formula, symmetry, case, measured, functional, remark, result
tetragonal InN4ScY2, #139, -2% equibiaxial strain in (110), -, PET-OMAD-S+D3(BJ) (machine-learned potential), -, lowest Γ-point phonon frequency excluding acoustic modes (imaginary reported as negative) 128.6 cm^-1
cubic Fe, #225, -, Fe (Im-3m): volume = 11.84 Å³/atom (diffraction), PET-OMat-S (machine-learned potential), -, volume 10.3 Å^3/atom
Ga6PN5, P31m, -, -, PET-OMAD-S (machine-learned potential), -, formation energy per atom -0.48 eV per atom
tetragonal Al2GaIn3Sb6, #115, -1% equibiaxial strain in (001), -, MACE-MPA-0 (machine-learned potential), without LO-TO splitting, highest optical phonon frequency at Γ 287 cm^-1
orthorhombic CoMnNiPd, #25, +1.5% equibiaxial strain in (100), -, MACE-MPA-0 (machine-learned potential), -, strain-induced change in total energy 5.769 meV/atom; avg. in-plane stress (+ = tension) 4.725 GPa
CuPt-ordered As2GaIn, -, -, -, DFT-PBE, -, lowest Γ-point phonon frequency excluding acoustic modes (imaginary reported as negative) 48.78 cm^-1
rock-salt CaS, -, pressure: 0.5 GPa, "CaS (cubic, Fm-3m) at ambient pressure: band gap = 4.52 eV (single crystal, indirect, optical absorption)", HSE06@PBE, -, calculated VBM–CBM gap 3.58 eV
orthorhombic GeLi8O8Si, #38, uniaxial strain ε = -0.8% along [010], -, DFT-PBEsol, -, CBM effective mass 0.64 mₑ
HfZr3O8, Pm, -, -, DFT-HSE06, -, calculated VBM–CBM gap 6.01 eV
monoclinic LuO3Sc, #11, -, -, DFT-PBEsol, -, "volumetric mass density 7.545 g cm⁻³; average nearest-neighbor distance 2.085 angstrom; lattice parameter along the a axis 5.671 angstrom; lattice constant b 3.295 angstrom; unit cell dimension c 6.335 angstrom; ∠(a, c) of the conventional cell 94.97 degrees"
trigonal C4Si3Ti, #156, -, -, DFT-PBEsol, -, calculated min. direct gap 1.374 eV
Rh2NiCu, Cm, +1.5% uniaxial strain along [100], -, DFT-PBE, -, mean density of states in a window of roughly ±0.2 eV centred on E_F 1.483 states/eV per atom; average band velocity magnitude at E_F 2.072 10⁵ m/s
hexagonal IrO4W, #187, -, -, DFT-PBE, doubtful: it includes the strain energy of another functional's geometry, formation energy per atom -0.79 eV per atom
tetragonal AsFe4Sb, #99, -, -, PET-OMat-S (machine-learned potential), -, formation energy per atom 0.04 eV per atom
zinc-blende AlSb, -, -, formation enthalpy = -50.4 kJ/mol, DFT-PBE, -, formation energy per atom -0.18 eV per atom
rhombohedral Ge2TaTi, #166, -, -, DFT-PBE, -, formation energy per atom -0.21 eV per atom
HfS4Zr, -, "2D form, under an in-plane biaxial strain of +1%", -, DFT-PBEsol, -, E_vac − E_CBM 5.26 eV
rhombohedral Cr6O12Re, #148, -, -, PBE+U, -, "calculated band gap on the k-point mesh, which may exceed the true gap (0 if below 0.1 eV) 0.37 eV"
CuPt-ordered AlAs2Ga, -, "uniaxial [1-100] strain of +3%, laterally clamped", -, GFN1-xTB (tight binding), -, strain-induced change in total energy 6.326 meV/atom; uniaxial stress (tension positive) 2.881 GPa
monoclinic BiGeSbTe4, #12, "-2.4% biaxial strain parallel to (001), zero out-of-plane strain", "unstrained BiGeSbTe4 (trigonal, R-3m): band gap = 0.2 eV", RPBE, -, calculated VBM–CBM gap 0.00 eV
monoclinic O4SiSn, #3, -1.2% equibiaxial strain in (100), -, vdW-DF-cx, -, calculated min. direct gap 2.114 eV
W, Im-3m, -, volume = 15.85 Å³/atom (diffraction), PET-MAD-S 1.6 (machine-learned potential), -, volume 15.9 Å^3/atom
Mg3Al2N4, C2/c, "+3% uniaxial strain along [001], other dimensions held", -, PBE0, -, calculated VBM–CBM gap 4.37 eV
monoclinic GeSi3, #10, uniaxial strain ε = -0.5% along [100], -, PET-OMAD-S (machine-learned potential), -, volume 20.5 Å^3/atom